MnNiSi (Pnma), (210) surface by r2SCAN -> E_surf 1.81 J m⁻²
β-O5V2 by HSE06 -> computed direct gap E_g^dir 3.21 eV; vs experimental value: O5V2 (Pmmn): smallest direct gap 2.3 eV (powder, diffuse reflectance)
(021)-oriented Au5CdSc6 surface (Cmmm, no. 65) by r2SCAN -> vacuum work function 3.25 eV
rock-salt YN (Fm-3m) by r2SCAN+rVV10 -> density 5.87 g/cm^3, energy above the lowest-energy combination of other phases -345 meV atom⁻¹, atomization energy per atom 6.61 eV atom⁻¹; vs experimental value: density 5.9 g/cm³, cohesive energy 1197 kJ/mol (heats of formation)
Au2ZrAl (Pmmn) by r2SCAN -> formation energy from the elements -0.58 eV atom⁻¹
AlNbO6Ti (Pc, no. 7) by the RPA on the volume (on r2SCAN's orbitals) -> RPA atomic volume 10.40 Å3/atom
(10-1)-oriented alpha-O6P2Zn surface (C2/c, no. 15) by r2SCAN+rVV10 -> E_surf 0.81 J m⁻²
B4Mg (Pnma, no. 62) by r2SCAN+rVV10 -> magnetic moment per atom 0.00 μB/atom
B2FeMn2 (P4/mbm, no. 127) by r2SCAN -> formation energy from the elements -0.34 eV atom⁻¹
Ni6O24P7 (P2_1/m, no. 11) by r2SCAN+U -> density 3.82 g/cm^3, energy above the lowest-energy combination of other phases 29 meV atom⁻¹, D(E_F) 0.27 per eV per atom
gamma-O2Te (P2_12_12_1, no. 19) by derived from r2SCAN and from the RPA on formation and cohesion (on r2SCAN's orbitals) -> formation energy difference (RPA − DFT) -0.032 eV atom⁻¹
Bi2S2Te (R3m, no. 160) by r2SCAN+rVV10 -> density 7.03 g/cm^3, energy above the lowest-energy combination of other phases 21 meV atom⁻¹, atomization energy per atom 3.13 eV atom⁻¹
hexagonal CsF3Ni (P6_3/mmc, no. 194) by r2SCAN+U -> bulk elastic modulus 30 GPa
DyMgSn (I4/mmm, no. 139) by r2SCAN+rVV10 -> bulk elastic modulus 64 GPa
BiInTe (P3m1, no. 156) by HSE06 with spin-orbit coupling -> HSE06 band gap reduction due to spin-orbit coupling 0.00 eV
RbInTe (Cmcm), (010) surface by r2SCAN -> E_surf 0.12 J m⁻²